Computed values

[HSE06] beta-CdP2: calculated smallest direct gap = 2.30 eV, calculated band-gap energy (incl. SOC) = 2.13 eV [lab value: band gap = 2.02 eV (single crystal, 293 K), band gap = 2.06 eV (single crystal, 300 K)]
[B3LYP] Bi2Au4O5 (Pnna, #52): calculated smallest direct gap = 2.52 eV, calculated density = 10.33 g/cm3, decomposition energy ΔE_d (compound minus competing phases) = 72 meV atom⁻¹
[HSE06] BaNdCuTe3 (Cmcm, #63) (remark: 4f levels left out): calculated smallest direct gap = 1.44 eV, calculated band-gap energy (incl. SOC) = 0.96 eV
[HSE06] InAsTe3 (Cmc21, #36): calculated smallest direct gap = 0.89 eV, calculated band-gap energy (incl. SOC) = 0.52 eV